When CoVSe4 in Cmmm, no. 65 is calculated with PW91, the lowest q = 0 optical phonon frequency ν_opt (minus sign if imaginary) is -46.58 cm-1.

When fluoroperovskite caesium calcium fluoride (-1% biaxial strain in the (001) plane) is calculated with PBEsol, the calculated energy band gap is 7.24 eV.

We ran r²SCAN on Ni2PdIn3 in Cmmm, no. 65 (+2% biaxial strain in the (001) plane) and found that its mean atomic volume is 18.7 Å^3/atom.

We ran HSE06@PBE on Ga3Al4PAs6 in Cm (+2% biaxial strain in the (100) plane) and found that its calculated energy band gap is 1.52 eV.

We ran HSE06@PBE on K2TaNbO6 in Pm (-2.25% biaxial strain in the (001) plane, other dimensions held) and found that its calculated minimum direct band gap is 4.426 eV.

We ran rev-vdW-DF2 on GaBC in P-6m2, no. 187 and found that its electronic density of states near the Fermi level (within about 0.2 eV) is 0.262 states/eV per atom and its ⟨vF⟩ is 7.486 10⁵ m/s.

When YIr2Si2 in I4/mmm (at 3 GPa) is calculated with LDA (remark: without LO-TO splitting), the highest optical phonon frequency at Γ is 522 cm-1.

When Sb4P3I3 in Pm, no. 6 (at 3 GPa) is calculated with MACE-MPA-0 (machine-learned potential), the mean atomic volume is 28.6 Å^3/atom.

When AlNbO4 (aluminum orthoniobate) in P2_1, no. 4 is calculated with MACE-MPA-0 (machine-learned potential), the bulk modulus K is 193 GPa.

When ordered In0.5Al0.5N in P3m1, no. 156 is calculated with PW91, the calculated energy band gap is 0.88 eV. As measured, In0.5Al0.5N (alloy, wurtzite, P63mc) has an optical gap of 2.56 eV (film, sputtered on sapphire, degenerate n-type 10^20-10^21 cm-3, Burstein-Moss shifted).

When Fe2MnNi5 in Pmmm, no. 47 is calculated with SevenNet-0 (machine-learned potential), the ΔEf is 0.01 eV atom⁻¹.

When Mn4GaAlP4 in C2/m, no. 12 is calculated with PBE, the theoretical density is 5.557 g/cm3, the nearest-neighbor distance averaged over all atoms is 2.360 angstrom, the length of lattice vector a is 7.876 angstrom, the cell length b is 5.566 angstrom, the lattice parameter c is 6.321 angstrom and the β (conventional cell) is 108.2 degrees.

When BaAl2TiO6 in R32 is calculated with PBE, the mean atomic volume is 11.2 Å^3/atom.

When Na2Ga in I4/mcm, no. 140 is calculated with LDA, the mean atomic volume is 25.1 Å^3/atom.

We ran PBEsol on CuInF4 in C2/m, no. 12 and found that its maximum first-shell In–neighbour separation r_max is 2.149 angstrom.

When TaOTe in Cmmm (on the lattice of TaOSe) is calculated with PBE, the electronic density of states near the Fermi level (within about 0.2 eV) is 0.510 states/eV per atom.

We ran PBEsol on beta-pyrochlore CsOs2O6 (at 6 GPa) and found that its mean atomic volume is 13.9 Å^3/atom.

We ran LDA on layered Li2MnO3 in C2/m, no. 12 and found that its largest atomic spin magnetic moment is 2.518 μ_B. In the lab, it shows an ordered moment of 2.345 μB (for Mn, 6 K, neutron powder diffraction).

When HfTiGe2Si2 in C2, no. 5 is calculated with PBE, the length of lattice vector a is 5.055 angstrom, the cell length b is 8.639 angstrom, the lattice parameter c is 5.108 angstrom, the theoretical density is 7.326 g/cm3, the nearest-neighbor distance averaged over all atoms is 2.643 angstrom and the β (conventional cell) is 119.6 degrees.

When cubic SrTiO3 in Pm-3m (+0.75% uniaxial strain along [111]) is calculated with PBE, the strain energy per atom is 0.532 meV atom⁻¹ and the axial stress under uniaxial loading (tensile positive) is 2.013 GPa.

When NaAg3Li4S4 in P-43m is calculated with LDA, the mean atomic volume is 17.0 Å^3/atom.

When wurtzite GaP in P63mc is calculated with PET-MAD-S 1.6+D3(BJ) (machine-learned potential), the G_VRH is 51.01 GPa, the isotropic Young's modulus in the Voigt–Reuss–Hill (VRH) scheme is 126.9 GPa, the single-crystal elastic constant C11 is 157.1 GPa, the single-crystal elastic constant C12 is 53.00 GPa, the single-crystal elastic constant C13 is 34.37 GPa and the single-crystal elastic constant C33 is 184.6 GPa. As measured, GaP (F-43m) has a Young's modulus of 140 GPa. As measured, GaP (zincblende, F-43m) has a shear modulus of 58 GPa (isotropic polycrystal average).

When NiCu3Al3 in Cm, no. 8 (-1.5% uniaxial strain along [010]) is calculated with PET-OMat-S (machine-learned potential), the mean atomic volume is 12.7 Å^3/atom.

We ran PBEsol on In4GaP3Sb2 in R3m, no. 160 and found that its mean atomic volume is 27.8 Å^3/atom.